Simulation summary

According to DFT (r2SCAN), Y2Mo4O15 in P21/c has a density of 3.98 g/cm³, an energy above competing phases of -3 meV/atom and a cohesive energy of 6.10 eV/atom.

According to r2SCAN+rVV10, K4CuIn5Se10 in P-1, #2 has a shear modulus of 15 GPa and a Young's modulus of 36 GPa.

At the DFT-PBEsol level, MgIrH2 in P4/mmm, #123 shows a volume of 9.3 Å³/atom.

According to strained cells' levels (r2SCAN, without spin-orbit coupling), CdAs2 in Pna2_1, #33 (temperature: 300, bands: hse06, carriers: holes, doping: 19) has a holes' deformation potential of 1.2 eV.

According to HSE06+D3, MgTeO3 in R-3, #148 has a calculated band gap of 4.59 eV.

According to r2SCAN+rVV10, LiDy4Al2TaO12 in P-1, #2 has a shear modulus of 96 GPa and a Young's modulus of 243 GPa.

According to DFT (r2SCAN), Cs6TlGaSb4 in P2_1/m, #11 (temperature: 300) has a lattice thermal conductivity along c at 300 K by the Boltzmann equation in r2SCAN of 0.14 W/(m K).

According to DFT (r2SCAN), CuMoO4 in Cm has a net moment of 0.00 μB/atom.

At the DFT (r2SCAN) level, Cd2HfNbO6 in R-3, #148 shows a calculated band gap of 2.47 eV.

At the DFT (r2SCAN) level, Hf3ON3 in I-43m, #217 shows a net moment of 0.00 μB/atom.

According to DFT (r2SCAN), MgSc2ZrN4 in P4/mmm, #123 has a density of 4.74 g/cm³, an energy above competing phases of 60 meV/atom, a cohesive energy of 6.16 eV/atom and a states at Fermi level of 0.19 per eV per atom.

According to hybrid DFT (HSE06), BeGeN2 in Pna21 has a calculated band gap of 5.10 eV. When BeGeN2 (Pmc21) is measured, the band gap is 4.9 eV (powder, diffuse reflectance).

According to DFT (r2SCAN), a (130) slab of Ca3Mg5Zn10 in Cc, #9 has a surface energy of 0.90 J/m2.

According to DFT (r2SCAN), a (100) slab of Al3CrZr24N32 in Pm-3m, #221 has a surface energy of 1.43 J/m2.

According to DFT (r2SCAN), NaCd2AlTe4 in I-42m, #121 has a volume of 34.7 Å³/atom.

At the DFT (r2SCAN) level, Ta2Se in C2/m, #12 shows a net moment of 0.00 μB/atom.